Simulation summary

hybrid DFT (HSE06) gives Nb₃KO₈ in Cmcm, No. 63 a calculated band gap of 4.13 eV. Experimentally, it has a band gap of 3.7 eV (powder). G0W0 with spin-orbit coupling gives Hg₂Ag₂SiSe₃S₂ in P1, No. 1 a calculated band gap of 1.28 eV. hybrid DFT (HSE06) gives BeMn₁₅Ca₈P₁₆ in P1, No. 1 a calculated band gap of 1.26 eV. G0W0 with spin-orbit coupling predicts that GeSe in Ama2, No. 40 has a calculated band gap of 0.87 eV. As measured, GeSe (orthorhombic, Pnma) has a band gap of 1.16 eV. DFT (r2SCAN) predicts that HfTaN3 in I4/m (no spin) has a calculated band gap of 1.92 eV. DFT (r2SCAN) predicts that Rb2Ir3O8 in C2/m has a calculated band gap of 0.30 eV. hybrid DFT (HSE06) gives CuRbSe in P6₃/mmc, No. 194 a calculated band gap of 1.23 eV. DD-RSH-CAM with spin-orbit coupling predicts that NbLuYb₂O₆ in P2₁/c, No. 14 has a calculated band gap of 1.83 eV. hybrid DFT (HSE06) predicts that Zn₅Pt₇Zr₄ in P-43m, No. 215 has a calculated band gap of 0.00 eV. hybrid DFT (HSE06) predicts that AlBe₂Zn₂LiS₆ in Pna2₁, No. 33 has a calculated band gap of 4.69 eV. hybrid DFT (HSE06) gives beta′-As₂Te₃ a calculated band gap of 0.62 eV. In the lab, As2Te3 (amorphous) shows an optical gap of 0.82 eV (298 K, Tauc extrapolation, quadratic law, optical absorption). DFT (r2SCAN) gives W₇Si₁₄N₂₈F in P-6, No. 174 a calculated band gap of 0.00 eV. DD-RSH-CAM predicts that Al₂C₃O₉ in P6₃/m, No. 176 has a calculated band gap of 11.11 eV. HSE06 with spin-orbit coupling predicts that Al₃InSb₄ in Pmm2, No. 25 has a calculated band gap of 1.14 eV. hybrid DFT (HSE06) gives K₁₂SiTe₃F₁₀ in Pmmm, No. 47 a calculated band gap of 3.32 eV. HSE06+D3 gives Mo₂WSe₂S₁₆ in P312, No. 149 a calculated band gap of 2.20 eV. hybrid DFT (HSE06) predicts that K2Ti4O9 in C2/m has a calculated band gap of 4.82 eV. In the lab, it shows a band gap of 3.54 eV (optical absorption edge). DFT (r2SCAN) predicts that CsCdIn2As3 in P42/mmc has a calculated band gap of 0.00 eV. hybrid DFT (HSE06) gives GaLa₄N₅ in Cmc2₁, No. 36 a calculated band gap of 2.00 eV. hybrid DFT (HSE06) gives WSeS in P31c a calculated band gap of 1.72 eV. Measurements on WSeS (P3m1) find an optical gap of 1.84 eV (film, 1 layer, photoluminescence band centre). r2SCAN+rVV10 predicts that Zn2AuRe2SbO14 in P-31c has a calculated band gap of 2.12 eV. hybrid DFT (HSE06) gives NiSnF8 in Imm2 a calculated band gap of 2.46 eV. r2SCAN+U+rVV10 predicts that TaVO5 in P21/c has a calculated band gap of 2.11 eV. r2SCAN+D4 predicts that ErCl₂ in F-43m, No. 216 (remark: 4f levels left out) has a calculated band gap of 0.00 eV.